DFT results

At the MACE-MPA-0 (machine-learned potential) level, trigonal ordered Al0.5Sc0.5N (P3m1) shows a volume of 10.0 Å³ per atom.
At the PBEsol level, tetragonal La1 Nb2 O8 Sc1 (I-4) (under uniaxial strain of +1.5% in the [001] direction) (remark: doubtful) shows an electron effective mass of 3.66 electron masses.
At the PET-MAD-S 1.6 (machine-learned potential) level, ε-Fe ((0001) biaxial strain, ε = +1.5%) shows a volume of 10.1 Å³ per atom. In experiments on unstrained Fe (Im-3m), the volume is 11.76 Å³/atom (298 K, diffraction).
According to PBE, orthorhombic O2 Zr1 (Pca2_1) (under biaxial strain of +3% in the (100) plane, other dimensions fixed) (remark: doubtful) has an electron effective mass of 1.95 electron masses.